Calculated properties

At the GFN1-xTB (tight binding) level, open-framework Si (Si24) in #63 (remark: without LO-TO splitting) shows a highest-frequency Γ mode without LO–TO splitting of 478 cm⁻¹. Measurements on Si (diamond, Fd-3m) find a highest zone-centre phonon of 519.5 cm⁻¹ (Raman).
At the LAK level, Cd2 N4 Si1 Sn1 in #7 (remark: doubtful) shows an orientationally averaged effective hole mass (harmonic average) of 0.625 m_0.
According to r2SCAN, a sheet of Br4 Hf2 N4 Ti1 Zr1 (remark: doubtful) has an E_vac − E_CBM of 4.92 eV.
At the PBEsol+D3+SOC level, Ge1 N2 Zn1 in #187 (remark: doubtful) shows an electronic density of states near the Fermi level (within about 0.2 eV) of 0.334 states/eV per atom.
According to PBE, CuZnO2 in P3m1 has an electronic density of states near the Fermi level (within about 0.2 eV) of 0.665 states/eV per atom and a Fermi velocity averaged over the Fermi surface of 2.142 10⁵ m/s.
At the PBEsol level, Al1 V1 Zn2 in #123 shows an electronic density of states near the Fermi level (within about 0.2 eV) of 0.331 states/eV per atom and a Fermi velocity averaged over the Fermi surface of 4.452 10⁵ m/s.
According to MACE-MPA-0 (machine-learned potential), trigonal K₂GeF₆ (remark: without LO-TO splitting) has a highest-frequency Γ mode without LO–TO splitting of 563 cm⁻¹. As measured, K2GeF6 (P-3m1) has a highest zone-centre phonon of 630 cm⁻¹ (powder, Raman).
According to SevenNet-0 (machine-learned potential), Fe2 Hf1 V1 in #225 has a heat of formation of -0.22 eV atom⁻¹.
According to optB88-vdW, TiCoSi in Pnma (+3% uniaxial strain along [010]) has an electronic density of states near the Fermi level (within about 0.4 eV) of 0.832 states/eV per atom.
At the PBEsol level, bcc Bi shows a density ρ of 11.50 g cm⁻³, an average nearest-neighbor distance of 3.397 Å, a lattice parameter a of 3.922 Å and a minimum distance from Bi to any other atom of 3.397 Å. When Bi (rhombohedral, R-3m) is measured, the density is 9.78 g/cm³ (293 K).
At the r2SCAN level, a sheet of Bi1 Sb1 Se3 shows an E_vac − E_VBM of 5.80 eV.
According to LDA, Ge1 Se1 Sn1 Te1 in #26 has a B_0 of 34 GPa.